First-principles data

Formula & Space group & Theory & Result & expt. \\
\hline
Ga$_3$HfSbTi & Cmcm & r2SCAN & atomic volume 18.1 Å3/atom & - \\
Al$_{12}$Re & Im-3 & r2SCAN & net spin moment 0.00 Bohr magnetons per atom & - \\
Co$_2$Ga$_6$Pr & P4/mmm & r2SCAN & atomic volume 16.1 Å3/atom & - \\
Cl$_2$Gd$_2$Ge & P-3m1 & r²SCAN+rVV10 & largest site-resolved magnetic moment 7.03 μB; magnetization 0.00 T; magnetic energy difference ΔE = E$_{other}$ − E$_{FM}$ (lowest-energy other order) -14 meV per magnetic atom & - \\
GaPt$_3$Rh$_2$ & P6$_3$/mcm & PBEsol & D$_{calc}$ 16.54 g cm⁻³; Fermi-level density of states 1.38 per eV per atom & - \\
SnY$_3$(111) slab & Pm-3m & PBE & E$_{surf}$ 0.91 J m-2 & - \\
PbFCl-type barium chloride fluoride & - & r2SCAN & atomic volume 23.4 Å3/atom & volume = 23.25 Å³/atom (diffraction) \\
tungsten sulfoselenide & P-3m1 & r²SCAN+D4 & net spin moment 0.00 Bohr magnetons per atom & - \\
FeSbTi & F-43m & PBE & formation energy -0.36 eV atom⁻¹ & - \\
SrBeSi2N4 & P-62c & r2SCAN & high-frequency dielectric constant ε$_∞$ (r2SCAN) 4.08 & - \\
Ba defect in Ga$_{20}$In$_{16}$N$_{36}$ (layer thickness 10 nm) & - & HSE06 multiphonon and radiative capture coefficients in Shockley-Read-Hall statistics & log₁₀ of the SRH-limited carrier lifetime -9.45 s & - \\
As$_2$CsH$_2$O$_8$Sc & P-1 & r2SCAN & net spin moment 0.00 Bohr magnetons per atom & - \\